Calculated properties

- zero-dimensional perovskite Cs4PbBr6 (space group R-3c, no. 167): B3LYP cell volume per atom 48 Å^3/atom; vs measured: volume = 42.74 Å³/atom (293 K, diffraction)
- ZnSc2S4 thiospinel: LDA cell volume per atom 19 Å^3/atom
- Sc2Al (space group P63/mmc): HSE06+D3 cell volume per atom 20 Å^3/atom
- cattierite (CoS2): MACE-MPA-0 (a learned potential that was trained on PBE), at its own relaxed structure and not DFT's cell volume per atom 14 Å^3/atom; vs measured: volume = 14.16 Å³/atom (295 K, diffraction)
- alpha-CuInSe2: rVV10 cell volume per atom 26 Å^3/atom; vs measured: volume = 24.30 Å³/atom (293 K, diffraction)
- Cs2AgF4 (space group Cmce): LAK cell volume per atom 21 Å^3/atom; vs measured: Cs2AgF4 (I4/mmm): volume = 21.27 Å³/atom (diffraction)
- TaNi3 (space group P21/m): PBE0 cell volume per atom 12 Å^3/atom; vs measured: TaNi3 (Pmmn): volume = 12.34 Å³/atom (diffraction)
- LaB4 (space group P4/mbm): revTPSS cell volume per atom 11 Å^3/atom; vs measured: volume = 11.21 Å³/atom (diffraction)
- B1 MnO: r²SCAN cell volume per atom 11 Å^3/atom; vs measured: volume = 11.02 Å³/atom (diffraction)
- CaZn2P2 (space group P-3m1, no. 164): r²SCAN cell volume per atom 19 Å^3/atom; vs measured: volume = 19.31 Å³/atom (diffraction)
- galenobismutite (PbBi2S4): r2SCAN0 (remark: it relaxed far from the starting structure) cell volume per atom 26 Å^3/atom; vs measured: volume = 25.19 Å³/atom (diffraction)
- MgZn2-type ScFe2: BEEF-vdW cell volume per atom 14 Å^3/atom; vs measured: ScFe2 (Fd-3m): volume = 14.53 Å³/atom (diffraction)
- Re2C (space group P6_3/mmc, no. 194): vdW-DF2 cell volume per atom 12 Å^3/atom
- PdSe (space group P4_2/mbc, no. 135): r2SCANh cell volume per atom 20 Å^3/atom; vs measured: volume = 19.50 Å³/atom (153 K, diffraction)
- Sr2ZnSn2OS6 (space group P-42_1m, no. 113): vdW-DF3-opt2 cell volume per atom 25 Å^3/atom
- CsErZnTe3 (space group Cmcm, no. 63): optB88-vdW cell volume per atom 36 Å^3/atom; vs measured: volume = 35.01 Å³/atom (153 K, diffraction)